Simulation summary

## Sb4Se2STe3 (space group C2/m)
PBEsol results
average volume per atom: 28 A^3/atom

## zinc-blende GaAs (space group F-43m), (110) surface, 10.2 Å film
MS2 results
calculated electronic band gap: 1.0 eV
lab value: bulk GaAs (sphalerite, F-43m): band gap = 1.42 eV (298 K)

## c-silicon(0 0 1) surface, 6.8 Å film, hydrogen-capped
SCAN results
calculated direct band gap: 1.966 eV
lab value: bulk Si (diamond, Fd-3m): smallest direct gap = 3.35 eV (0 K, at zone centre)

## MgPb(1 0 0) surface (space group C2/m), 5.5 Å film
PET-OMAD-S (machine-learned potential) results
surface energy γ: 0.4 J/m2

## hafnium silicate (space group Cmmm), neutral missing Si atom, 24-atom cell, from the pure elements
PBEsol results
defect formation energy: 12.6 eV

## orthorhombic dicalcium stannide(0 0 1) surface, 4.8 Å film
PBE results
average nearest-neighbor distance: 3.120 Å
distance between the top and bottom atomic planes of the slab: 4.673 Å
minimum nearest-neighbour distance: 3.042 Å

## Hf3TiC2N2 (space group P4mm)
PET-OMAD-S (machine-learned potential) results
remark: without LO-TO splitting
ω_max(Γ): 634 cm^-1

## HfSiC2(10-10) surface (space group P6_3mc), 8.8 Å film
PBE results
electron affinity (EA): 4.0 eV

## potassium zirconate (space group Pnma), Rb atom occupying a K lattice site, 1 in 8
HSE06@PBE results
calculated largest energy gap near the Fermi level: 5.306 eV
calculated gap between the highest occupied and lowest unoccupied levels: 5.306 eV

## RuNiSi2(1 0 0) surface (space group P2_1), 13.7 Å film
PBEsol results
average nearest-neighbor distance: 2.344 Å
distance between the top and bottom atomic planes of the slab: 12.59 Å
minimum nearest-neighbour distance: 2.294 Å

## Sn7Si (space group I-42m)
r2SCAN results
remark: doubtful: it includes the strain energy of another functional's geometry
alloy formation energy referenced to the I41/amd phases of tin and silicon: 52.84 meV atom⁻¹

## Tl6TeO6(0001) surface (space group R-3), 7.5 Å film
r2SCAN results
electron affinity (EA): 3.7 eV

## aluminum phosphide, (110) film, about 10 Å thick, with As for the outermost P
HSE06@PBE results
valence band maximum below the vacuum level: 5.9 eV

## EuFe2As2 (space group I4/mmm), (101) surface, 11.0 Å film
r2SCAN results
average DOS within approximately ±0.2 eV of the Fermi level: 0.876 states/eV per atom
spin polarisation in the vicinity of the Fermi level: 14.28 %
largest atomic spin magnetic moment: 6.724 μB

## Sb4Se3Te3 (space group C2/m)
PET-OMAD-S+D3(BJ) (machine-learned potential) results
Voigt–Reuss–Hill shear modulus: 21.53 GPa
modulus of elasticity (Hill average): 56.23 GPa
Poisson's ratio (Voigt–Reuss–Hill average): 0.306
v_L (polycrystal): 3.377 km/s
isotropic aggregate V_S: 1.786 km/s
Debye temperature from elastic wave velocities: 197.6 K

## CuBiOTe(1 0 0) surface (space group P4/nmm), 8.0 Å film
PBE results
remark: doubtful: it includes the strain energy of another functional's geometry
surface energy γ: 0.3 J/m2

## IrO2, (100) film, about 11 Å thick
r2SCAN+SOC results
workfunction: 6.2 eV

## BaSrBi (space group I4/mmm)
PET-MAD-S 1.6 (machine-learned potential) results
remark: without LO-TO splitting
ω_max(Γ): 112 cm^-1

## Zr2NbN3(10-10) surface (space group P-3m1), 5.5 Å film
PBEsol results
surface energy γ: 2.6 J/m2

## NaLiTaNbO6 (space group R3)
PBE results
C33: 181.1 GPa
C44: 37.38 GPa
frequency of the highest optical mode at Γ in the computed cell: 889.6 cm^-1
enthalpy of mixing ΔH_mix from the R3 end members NaLiTa2O6 and NaLiNb2O6: 2.883 meV atom⁻¹
Poisson's ratio (Voigt–Reuss–Hill average): 0.255
v_L (polycrystal): 5.309 km/s

## ilmenite-type zinc metagermanate(11-20) surface (space group R-3), 7.5 Å film
PBEsol results
valence band maximum below the vacuum level: 7.2 eV

## YMn6Sn3SiGe2 (space group P-6m2)
r2SCAN results
remark: doubtful: it includes the strain energy of another functional's geometry
E_f: -0.2 eV atom⁻¹

## FeCo5 (space group P2/m)
PBEsol results
minimum nearest-neighbour distance: 2.437 Å

## CuZnSTe(11-20) surface (space group R3m), 7.6 Å film
r2SCAN+rVV10 results
remark: doubtful: it includes the strain energy of another functional's geometry
surface energy γ: 0.6 J/m2

## HfTi4N5 (space group Immm), (001) surface, 22.7 Å film
PBE results
workfunction: 3.0 eV

## Ga2Ta3 (space group P4/mbm)
PBEsol results
average DOS within approximately ±0.2 eV of the Fermi level: 0.319 states/eV per atom

## BaAl4(1 0 0) surface (space group I4/mmm), 6.8 Å film
r2SCAN results
remark: doubtful: it includes the strain energy of another functional's geometry
surface energy γ: 0.9 J/m2

## ZrSiC2 (space group P6_3mc)
PBEsol results
remark: doubtful
static ε_r: 20

## WMoSe4 (space group Pmmn), sheet, 2 layers
r2SCAN+rVV10 results
calculated electronic band gap: 1.3 eV
lab value: Mo0.5W0.5Se2 (monolayer, P63/mmc): optical gap = 1.65 eV (monolayer, 12 K, photoluminescence)

## Y3Ag2(1 0 0) surface (space group P4/mbm), 12.5 Å film
RPBE results
average DOS within approximately ±0.2 eV of the Fermi level: 1.156 states/eV per atom

## cobalt(0 0 1) surface (space group Fm-3m), 10.4 Å film
PBEsol results
surface energy γ: 3.0 J/m2
lab value: Co (Fm-3m): mean surface energy = 2.282 J/m² (high temperature, near melting point)

## Hg2SeTe (space group R3m), Zn substituting for Hg (next to 1 Se and 3 Te), 1 in 14
PBE0 results
calculated largest energy gap near the Fermi level: 1.020 eV
calculated gap between the highest occupied and lowest unoccupied levels: 1.020 eV